DFT results

1. SnSSe (P-3m1): PBE+D3(BJ) stiffness matrix element C33 30.32 GPa, stiffness matrix element C44 11.07 GPa, Poisson's ratio from the Hill-averaged bulk and shear moduli 0.246
2. ZrN (P63/mmc): GGA-PBEsol stiffness matrix element C33 542.8 GPa, stiffness matrix element C44 121.9 GPa, Poisson's ratio from the Hill-averaged bulk and shear moduli 0.253, polycrystalline longitudinal sound velocity 7.995 km/s, isotropic aggregate VS 4.597 km/s, θD^el 667.6 K [lab value: ZrN (Fm-3m): Poisson's ratio = 0.25, Debye temperature = 515 K (calorimetric, heat capacity)]
3. WZ AlAs: RPBE+D3 stiffness matrix element C33 153.2 GPa, stiffness matrix element C44 31.56 GPa
4. silver subfluoride (Ag₂F): r²SCAN stiffness matrix element C33 214.3 GPa, stiffness matrix element C44 16.88 GPa, Poisson's ratio from the Hill-averaged bulk and shear moduli 0.396, polycrystalline longitudinal sound velocity 3.770 km/s, isotropic aggregate VS 1.567 km/s, θD^el 214.9 K
5. wurtzite CdTe (P6₃mc, no. 186): r²SCAN stiffness matrix element C33 70.75 GPa, stiffness matrix element C44 11.40 GPa, Poisson's ratio from the Hill-averaged bulk and shear moduli 0.346, polycrystalline longitudinal sound velocity 3.220 km/s, isotropic aggregate VS 1.561 km/s, θD^el 159.1 K [lab value: CdTe (cubic, F-43m): Debye temperature = 160 K; CdTe (zincblende, F-43m): Poisson's ratio = 0.41, longitudinal speed of sound = 3.4 km/s (300 K), transverse speed of sound = 1.7 km/s (300 K)]
6. BaCaF4 (R-3m): GGA-PBEsol stiffness matrix element C33 118.7 GPa, stiffness matrix element C44 35.47 GPa
7. GeSc₂Te₄ (R3̄m, no. 166): rVV10 stiffness matrix element C33 51.53 GPa, stiffness matrix element C44 14.88 GPa
8. In₂GaP₂As (P3m1, no. 156): LDA stiffness matrix element C33 138.4 GPa, stiffness matrix element C44 32.38 GPa, Poisson's ratio from the Hill-averaged bulk and shear moduli 0.279, theoretical Vickers hardness (Hv, empirical model) 5.551 GPa, polycrystalline longitudinal sound velocity 4.885 km/s, isotropic aggregate VS 2.704 km/s
9. Th2BiN2 (I4/mmm): GGA-PBEsol stiffness matrix element C33 94.19 GPa, stiffness matrix element C44 25.84 GPa, Poisson's ratio from the Hill-averaged bulk and shear moduli 0.269, polycrystalline longitudinal sound velocity 3.546 km/s, isotropic aggregate VS 1.992 km/s, θD^el 233.6 K
10. AlNO₄ (P3₂21, no. 154): GGA-PBEsol stiffness matrix element C33 213.7 GPa, stiffness matrix element C44 40.89 GPa, Poisson's ratio from the Hill-averaged bulk and shear moduli 0.296, polycrystalline longitudinal sound velocity 6.533 km/s, isotropic aggregate VS 3.517 km/s, θD^el 545.8 K
11. CrSi₂ (P6₄22, no. 181): r²SCAN+rVV10 stiffness matrix element C33 464.2 GPa, stiffness matrix element C44 171.9 GPa, Poisson's ratio from the Hill-averaged bulk and shear moduli 0.183, polycrystalline longitudinal sound velocity 9.427 km/s, isotropic aggregate VS 5.872 km/s, θD^el 852.5 K [lab value: C33 = 385.2 GPa (single crystal), C44 = 149.1 GPa (single crystal), Poisson's ratio = 0.18, Debye temperature = 793 K (single crystal, from elastic constants, from the single-crystal elastic constants of Nakamura)]
12. BiSbSTe₂ (R3m, no. 160): optB88-vdW stiffness matrix element C33 31.88 GPa, stiffness matrix element C44 16.31 GPa, Poisson's ratio from the Hill-averaged bulk and shear moduli 0.249
13. C14 Laves phase CaLi₂, keeping the CaMg₂ lattice: GGA-PBEsol stiffness matrix element C33 30.11 GPa, stiffness matrix element C44 6.81 GPa, Poisson's ratio from the Hill-averaged bulk and shear moduli 0.273, polycrystalline longitudinal sound velocity 4.915 km/s, isotropic aggregate VS 2.748 km/s, θD^el 301.3 K
14. Mg₂Pd₃O₈ (P6₃mc, no. 186): GGA-PBEsol stiffness matrix element C33 138.4 GPa, stiffness matrix element C44 42.28 GPa, Poisson's ratio from the Hill-averaged bulk and shear moduli 0.327, polycrystalline longitudinal sound velocity 5.994 km/s, isotropic aggregate VS 3.038 km/s, θD^el 455.2 K
15. La2GeBr2 (R-3m): r²SCAN+D3(BJ) stiffness matrix element C33 24.56 GPa, stiffness matrix element C44 9.80 GPa, Poisson's ratio from the Hill-averaged bulk and shear moduli 0.249
16. Ag2ClBr (R-3m): GFN1-xTB (tight binding) stiffness matrix element C33 56.73 GPa, stiffness matrix element C44 18.73 GPa, Poisson's ratio from the Hill-averaged bulk and shear moduli 0.425, polycrystalline longitudinal sound velocity 3.428 km/s, isotropic aggregate VS 1.241 km/s, θD^el 146.8 K